formula; symmetry; case; functional; result; observed
Zn4SiTe6; C222, orthorhombic; -; r2SCAN+rVV10; net magnetic moment 0.00 μB per atom; -
marcasite-type RuSb2; -; -; DFT-PBE; net magnetic moment 0.00 μB per atom; -
ThSi; Pnma; -; DFT-PBE; volume 24.3 Å³ per atom; volume 24.08 Å³/atom (diffraction)
KAgBr2; P3m1; -; r2SCAN+rVV10; net magnetic moment 0.00 μB per atom; -
CuH (11-20) surface; P6_3mc, hexagonal; -; r2SCAN+rVV10; surface energy 0.75 J/m²; -
LaThNi4; Cmmm; -; DFT (r2SCAN); volume 17.9 Å³ per atom; -
PtIr3B; P-3m1, trigonal; -; DFT (r2SCAN); volume 13.0 Å³ per atom; -
SiO2: α-quartz with 1 N and 2 Si added, and 1 O removed, in charge state −1, structure efda2a; -; -; PBEsol; energy from the start -6.08 eV; -
CuBi2TlSe4; R3m, rhombohedral; -; hybrid DFT (HSE06); calculated band gap 0.76 eV; -
Ac2BrF5; P-3; -; DFT (r2SCAN); "shear modulus 18 GPa; Young's modulus 46 GPa"; -
LaZrN2; R-3m; (10-14) surface; PET-MAD (on structures that it relaxed, not DFT); "barrier to splitting gaseous CH4 by a learned potential, which relaxed the structures 0.58 eV; barrier to splitting adsorbed CH4 by a learned potential, which relaxed the structures 0.81 eV"; -
Nb2MoO13Se2 (0 0 1) surface; C2, monoclinic; -; r2SCAN+rVV10; "semilocal ionisation energy 8.98 eV; semilocal electron affinity 5.96 eV"; -
Ag4BaS3; Cmcm, orthorhombic; -; r2SCAN+rVV10; "density 6.36 g/cm³; energy above competing phases 0 meV/atom; cohesive energy 3.73 eV/atom"; -
TaO5As; Pnma, orthorhombic; neutral missing O atom; DFT (r2SCAN); change of the net moment by a vacancy 0.00 μB; -
Y3ThN4; R-3m; -; DFT-PBE; net magnetic moment 0.00 μB per atom; -
Ir2KB2H; P4/mmm, tetragonal; -; DFT (r2SCAN); "density 8.07 g/cm³; energy above competing phases -89 meV/atom; cohesive energy 5.33 eV/atom; states at Fermi level 0.08 per eV per atom"; -